{"formula": "Co4Pt3Ni3", "sg": "No. 156", "xc": "r2SCAN", "D_calc [g/cm3]": 13.29, "mean nearest-neighbour distance [angstrom]": 2.494, "cell parameter a [angstrom]": 2.629, "c-axis lattice parameter [angstrom]": 20.80, "mean Pt-site bond distance (CN = 12) [angstrom]": 2.692}
{"formula": "Ba2SrIn3Ge3H3", "sg": "R3", "xc": "LDA", "remark": "doubtful: it includes the strain energy of another functional's geometry", "formation enthalpy [eV atom⁻¹]": -0.5}
{"formula": "SrPbGe2O6", "sg": "No. 225", "case": "-0.75% [111] uniaxial strain", "xc": "LDA", "energy difference ΔE with respect to the unstrained lattice [meV/atom]": 0.730, "uniaxial stress σ (positive in tension) [GPa]": -2.875}
{"formula": "Fe3C", "sg": "No. 167", "case": "up-up-down spin configuration", "xc": "PBEsol", "remark": "doubtful", "N(E) within ~0.2 eV of EF [states/eV per atom]": 1.185, "energy referenced to the calculation started from parallel spins [meV per Fe atom]": 90.04}
{"formula": "Mn3Fe2Ni", "sg": "No. 156", "xc": "HSE06", "formation enthalpy [eV atom⁻¹]": 0.1}
{"formula": "InP", "xc": "r2SCAN", "atomic volume [A^3/atom]": 26, "expt.": "volume 25.41 Å³/atom (diffraction)"}
{"formula": "TiPt3S3Te4Se", "sg": "Cm", "case": "+0.8% biaxial strain in the (100) plane", "xc": "rev-vdW-DF2", "atomic volume [A^3/atom]": 23}
{"formula": "In2BP2As", "sg": "No. 119", "xc": "HSE06", "calculated lowest direct band-gap energy E_dir [eV]": 0.708}
{"formula": "HfTi3Si4", "sg": "Pmmm", "case": "-1% uniaxial strain along [100]", "xc": "r2SCAN", "N(E) within ~0.2 eV of EF [states/eV per atom]": 0.538, "energy difference ΔE with respect to the unstrained lattice [meV/atom]": 0.668, "uniaxial stress σ (positive in tension) [GPa]": -1.400}
{"formula": "Zn3SSe2", "sg": "P3m1", "xc": "AM05", "average electron effective mass [mₑ]": 0.13}
{"formula": "PbMoSe4", "sg": "No. 2", "xc": "PET-OMat-S (machine-learned potential)", "remark": "doubtful: it relaxed to a cell whose proportions differ from the given one's by over 8%", "formation enthalpy [eV atom⁻¹]": -0.3}
{"formula": "K2AgAuSe2", "sg": "No. 187", "xc": "HSE06", "atomic volume [A^3/atom]": 28}